Task: estimate the DD-r2SCANH+SOC result for La$_{2}$SeF$_{2}$Cl$_{2}$ (R$\bar{3}$m) (-2.4% uniaxial strain along [1-100]).
Answer: theoretical min. direct gap 4.476 eV

Measurements on HgBr2 (Cmc21) find a band gap of 3.5 eV.
Q: What does hybrid DFT (HSE06) give for HgBr$_{2}$ (P3m1)?
A: The theoretical min. direct gap is 2.424 eV.

Q: What does r2SCAN0 give for BiAlS$_{3}$ (P2$_{1}$/m)?
A: The theoretical min. direct gap is 2.959 eV.

Task: estimate the hybrid DFT (HSE06) result for AlB$_{2}$P$_{2}$As (Imm2) (at 7.5 GPa).
Answer: theoretical min. direct gap 0.930 eV

As measured, unstrained WS2 (P63/mmc) has a smallest direct gap of 1.97 eV (spectroscopic ellipsometry).
Task: estimate the HSE06+D3(BJ) result for tungstenite (WS$_{2}$) (P6$_{3}$/mmc) (-1% biaxial strain in the (0001) plane).
Answer: theoretical min. direct gap 2.411 eV

Task: estimate the hybrid DFT (HSE06) result for GeSi$_{5}$C$_{6}$ (P$\bar{4}$m2) (on the lattice of SnSi5C6).
Answer: theoretical min. direct gap 2.293 eV

Q: What does evGW0@r2SCAN give for MgCO$_{3}$ (P321) (-2% uniaxial strain along [0001])?
A: The theoretical min. direct gap is 9.064 eV.

Q: What does DFT-PBEsol give for LiTaPtZn (F$\bar{4}$3m)?
A: The theoretical min. direct gap is 1.277 eV.